First-principles data

orthorhombic AlAs<sub>2</sub>In<sub>4</sub>Sb<sub>3</sub> (Imm2, #44), (100) surface, thickness t = 6.6 Å / r2SCAN meta-GGA / electron affinity (EA) 4.5 eV
trigonal KCrS<sub>2</sub> (potassium chromium disulfide) (P-3m1, #164) / HSE06 hybrid DFT / maximum local spin moment 2.945 μ_B [measured: KCrS2 (R-3m): ordered moment = 3.04 μB (powder, for Cr, neutron diffraction)]
tetragonal AlIn<sub>2</sub>Mg<sub>9</sub> (P4/mmm, #123), neutral N interstitial, 48-atom simulation cell, with respect to the elemental phases / DFT-LDA (remark: doubtful: it includes the strain energy of another functional's geometry) / energy of formation -1.3 eV
cubic AgIn<sub>2</sub> (Fm-3m, #225) / MS-PBEl (remark: doubtful) / DOS within ~0.4 eV of E<sub>F</sub> 0.340 states/eV per atom